{"formula": "cesium trivanadate", "sg": "P2_1/m", "xc": "PBE+U", "total magnetic moment per atom [μ_B/atom]": 0.00}
{"formula": "ferrous chloride", "sg": "R-3m", "case": "-0.75% (0001) biaxial strain", "xc": "vdW-DF2", "D(E) averaged from about 0.2 eV below to about 0.2 eV above E_F [states/eV per atom]": 1.068, "mean magnitude of the group velocity on the Fermi surface [10⁵ m/s]": 1.112, "spin polarization P close to the Fermi level [%]": -100, "largest on-site spin moment [μ_B]": 3.557, "lab value": "unstrained FeCl2 (R-3m): ordered moment 4.2 μB (for Fe, 4.2 K)"}
{"formula": "chalcopyrite zinc tin antimonide", "case": "uniaxial strain ε = +0.8% along [001]", "xc": "DFT (PBEsol)", "strain energy [meV per atom]": 0.261, "stress along the uniaxial loading direction (positive for tension) [GPa]": 0.367}
{"formula": "Ge3Si5C4", "sg": "Pm", "case": "+1.2% (100) biaxial strain", "xc": "MACE-MPA-0 (machine-learned potential)", "remark": "doubtful: it relaxed to a cell whose proportions differ from the given one's by over 8%", "cell volume per atom [A^3/atom]": 13.9}
{"formula": "vacancy-ordered double perovskite rubidium hexachlorostannate", "sg": "Fm-3m", "case": "uniaxial strain ε = +1.5% along [110]", "xc": "AM05", "effective mass of electrons [m₀]": 0.56}
{"formula": "rutile GeO2", "sg": "P42/mnm", "case": "-1% biaxial strain in the (001) plane", "xc": "DFT (PBE)", "harmonic mean of the directional hole effective masses [m₀]": 1.232}
{"formula": "α-zirconium", "case": "uniaxial strain ε = +1% along [0001]", "xc": "EAM (force field)", "strain energy [meV per atom]": 0.865, "stress along the uniaxial loading direction (positive for tension) [GPa]": 1.201}
{"formula": "La2FeAlO6 (lanthanum iron aluminum oxide)", "sg": "P4/mmm", "xc": "PET-OMat-S (machine-learned potential)", "bulk modulus K [GPa]": 128}
{"formula": "Pb2HfNbO6 (lead hafnium niobium oxide)", "sg": "P4/mmm", "case": "biaxially strained by +2.25% in the (100) plane, cell otherwise fixed", "xc": "DFT (PBE)", "strain energy [meV per atom]": 16.93, "⟨σ_∥⟩ (tension positive) [GPa]": 8.084}
{"formula": "ZrWMo2N4 (zirconium tungsten molybdenum nitride)", "sg": "P-3m1", "case": "-2.4% (0001) biaxial strain", "xc": "PET-OMat-S (machine-learned potential)", "strain energy [meV per atom]": 24.37, "⟨σ_∥⟩ (tension positive) [GPa]": -16.53}
{"formula": "intermetallic LaCoAl4", "sg": "Pmma", "xc": "DFT (PBE)", "unit-cell parameter a [angstrom]": 7.704, "lattice parameter b [angstrom]": 4.063, "unit-cell parameter c [angstrom]": 6.994, "lab value": "a = 7.701, b = 4.082, c = 7.023 Å (diffraction, on the paper's own axes)"}
{"formula": "Y2Al3BN6", "sg": "Cm", "xc": "DFT (r2SCAN)", "effective mass of electrons [m₀]": 0.48}